First-principles data

## δ′-NNb (P6_3/mmc, #194), +1.5% strain applied along the [11-20] axis
DFT (r2SCAN) results
mean transverse normal strain: -0.364 %

## Ga2IrMn2Ni3 (P-4m2, #115)
mBEEF results
computed band-gap energy: 0.00 eV

## Pb7S2Se2Te3 (C2/m, #12)
hybrid DFT (HSE06) results
computed band-gap energy: 0.87 eV

## tetragonal Br3CsPb, -2% strain applied along the [001] axis
DFT-LDA results
orientationally averaged effective hole mass (harmonic average): 0.208 m0
expt.: unstrained Br3CsPb (Pnma): hole mass = 0.26 m_e (angle-resolved photoelectron spectroscopy)

## CdMgS4Zn2 (R3m, #160), under biaxial strain of -0.75% in the (0001) plane
DFT (r2SCAN) results
cell volume per atom: 21.5 A^3/atom

## CS2 (Cmce, #64), 4 GPa
QSGW results
computed band-gap energy: 4.53 eV

## Ag2C2N2SeTe (P3m1, #156)
DFT (r2SCAN) results
m_e*: 0.47 m0

## Fe5B2 (Cmmm)
DFT (PBEsol) results
density of states N(E) averaged over approximately E_F ± 0.2 eV: 0.630 states/eV per atom
spin polarisation near the Fermi level: -10.09 %
largest single-site spin moment (m_max): 2.368 μB
magnetocrystalline anisotropy energy (positive for an easy axis): -0.075 meV/atom
uniaxial magnetocrystalline anisotropy constant K_u (positive for easy axis): -1.291 MJ/m³
local orbital moment on the most magnetic species: 0.034 μB

## MnIr2Ga (Fm-3m)
DFT (r2SCAN) results
density of states N(E) averaged over approximately E_F ± 0.2 eV: 0.581 states/eV per atom
average Fermi velocity: 3.489 10⁵ m/s
spin polarisation near the Fermi level: 85.95 %
polycrystalline shear modulus in the Voigt-Reuss-Hill approximation: 103.0 GPa
Hill Young's modulus E_H: 270.1 GPa
elastic modulus C11: 326.7 GPa

## CH4N2Se (Pmc2_1, #26)
HSE06+D3 results
computed minimum direct band gap: 4.041 eV

## ZrTiV3Co (R3m)
PET-OMat-S (machine-learned potential) results
polycrystalline shear modulus in the Voigt-Reuss-Hill approximation: 39.04 GPa
Hill Young's modulus E_H: 107.5 GPa
elastic modulus C11: 190.5 GPa
elastic modulus C12: 117.0 GPa
elastic modulus C13: 122.2 GPa
elastic modulus C33: 214.4 GPa

## Ta2W3Ti2 (R-3m)
HSEsol+SOC results
computed band-gap energy: 0.00 eV

## Pd2PtW (I4/mmm, #139)
DFT (PBEsol) results
computed band-gap energy: 0.00 eV

## MgLa3N (Pmmm), -2% biaxial strain in the (010) plane
DFT (r2SCAN) results
density of states N(E) averaged over approximately E_F ± 0.2 eV: 0.963 states/eV per atom
energy relative to the unstrained structure: 5.281 meV/atom
average in-plane stress (tensile positive): -1.480 GPa

## Po3Bi2 (R-3m)
PET-MAD-S 1.6+D3(BJ) (machine-learned potential) results
cell volume per atom: 35.9 A^3/atom

## LaAlP2O6 (R-3m), on the lattice of LaAlB2O6
HSE06+BSE results
remark: doubtful
binding energy of the lowest Q = 0 exciton: 0.926 eV
lowest bright exciton energy: 4.337 eV
real part of the complex refractive index at 589 nm with excitonic effects: 2.214